{"formula": "MnNiCl6", "sg": "P-31m", "xc": "vdW-DF-cx", "magnetic moment [μB/atom]": 0.62}
{"formula": "Nb₂WVO₈", "sg": "No. 65", "xc": "DFT (LDA)", "remark": "not the ground state", "magnetic moment [μB/atom]": 0.16}
{"formula": "VWO4", "sg": "Pmc21", "case": "on the lattice of TiVO4", "xc": "DFT-r2SCAN", "magnetic moment [μB/atom]": 0.34}
{"formula": "MnBiO₄", "sg": "No. 141", "case": "+−+− spin arrangement", "xc": "DFT-HSE06", "magnetic moment [μB/atom]": 0.00}
{"formula": "Gd₂Mn₂O₇", "sg": "No. 12", "case": "-3.6% strain applied along the [100] axis", "xc": "MS-B86bl", "magnetic moment [μB/atom]": 1.82}
{"formula": "TaFe₄Hg", "sg": "No. 216", "xc": "DFT (LDA)", "magnetic moment [μB/atom]": 0.91}
{"formula": "Fe₅Co₂Pt", "sg": "No. 160", "xc": "DFT-PBEsol", "magnetic moment [μB/atom]": 2.14}
{"formula": "Pt₄Mn₃Fe", "sg": "No. 139", "xc": "AM05", "remark": "not the ground state", "magnetic moment [μB/atom]": 1.90}
{"formula": "NbCoSe2", "sg": "P-4m2", "case": "+3.6% biaxial strain in the (001) plane", "xc": "rVV10", "magnetic moment [μB/atom]": 0.11}
{"formula": "MnAu2Ag6", "sg": "P-1", "xc": "v2-sregTM", "magnetic moment [μB/atom]": 0.47}
{"formula": "MnCo2Al4", "sg": "R-3m", "xc": "LDA+SOC", "magnetic moment [μB/atom]": 0.42}
{"formula": "Ti₆IrCo", "sg": "No. 139", "case": "[110], [001] shear strain component = +6.75%", "xc": "DFT-PBEsol", "magnetic moment [μB/atom]": 0.07}
{"formula": "ZrCo5", "sg": "F-43m", "xc": "LAK", "magnetic moment [μB/atom]": 1.37}
{"formula": "Co₃Cu₃Sn₂", "sg": "No. 6", "xc": "DFT-PBEsol", "magnetic moment [μB/atom]": 0.07}
{"formula": "Fe₃Co₆Ni₂Pd₄", "sg": "No. 8", "case": "Cm ordering, 67% unlike pairs", "xc": "DFT-r2SCAN", "magnetic moment [μB/atom]": 1.53}
{"formula": "PtNi4", "sg": "I4/mmm", "case": "spins alternating (110) planes", "xc": "DFT-PBEsol", "magnetic moment [μB/atom]": 0.00}
{"formula": "K2MnCl4Br2", "sg": "I4/mmm", "xc": "DFT (LDA)", "magnetic moment [μB/atom]": 0.33}
{"formula": "EuNi₂Ga", "sg": "No. 194", "xc": "DFT-PBEsol", "magnetic moment [μB/atom]": 1.72}
{"formula": "MnCo", "sg": "Pm-3m", "xc": "DFT-r2SCAN", "magnetic moment [μB/atom]": 2.02}
{"formula": "V₂MoO₆", "sg": "No. 162", "case": "(0001) biaxial strain, ε = +2.4%", "xc": "TM", "magnetic moment [μB/atom]": 0.44}
{"formula": "Mn₂Co₃Pt₄Ni₃", "sg": "No. 10", "xc": "DFT-PBEsol", "magnetic moment [μB/atom]": 1.25}
{"formula": "Mn₂IrRu₂PtAl₂", "sg": "No. 115", "case": "cell parameters taken from Mn₂IrCo₂PtAl₂", "xc": "DFT-r2SCAN", "magnetic moment [μB/atom]": 0.89}
{"formula": "Fe₂PtPd₄Ni₅", "sg": "No. 6", "case": "ε_biax = +2.25% in the (001) plane, all other strains zero", "xc": "DFT-PBEsol", "magnetic moment [μB/atom]": 0.91}
{"formula": "quaternary Heusler CrFeCoGe", "sg": "F-43m", "xc": "DFT (LDA)", "magnetic moment [μB/atom]": 0.75, "experiment": "saturation moment per atom 0.75 μB (polycrystal, 5 K, M(H) in a PPMS)"}
{"formula": "Fe₃GaTl₂", "sg": "No. 123", "xc": "DFT-PBEsol", "remark": "doubtful", "magnetic moment [μB/atom]": 1.08}
{"formula": "caesium hexafluoroosmate(V)", "sg": "No. 166", "case": "+1% strain applied along the [1-100] axis", "xc": "OFR2", "magnetic moment [μB/atom]": 0.38}
{"formula": "PuPb", "sg": "Cmmm", "xc": "PBEsol+SOC", "magnetic moment [μB/atom]": 2.73}
{"formula": "Ba₃FeSn₂O₉", "sg": "No. 164", "case": "-1.6% strain applied along the [11-20] axis", "xc": "DFT-PBEsol", "magnetic moment [μB/atom]": 0.27}
{"formula": "MnAuLi", "sg": "No. 107", "case": "++− spin pattern", "xc": "DFT-PBEsol", "magnetic moment [μB/atom]": 0.42}
{"formula": "CeAu2Ga2", "sg": "I4/mmm", "xc": "DFT-HSE06", "magnetic moment [μB/atom]": 0.20}
{"formula": "CoW", "sg": "Pm-3m", "xc": "PBEsol+SOC", "remark": "not the ground state", "magnetic moment [μB/atom]": 0.70}
{"formula": "Na₃PuO₄", "sg": "No. 69", "case": "(001) biaxial strain, ε = +2.4%", "xc": "DFT-r2SCAN", "magnetic moment [μB/atom]": 0.38}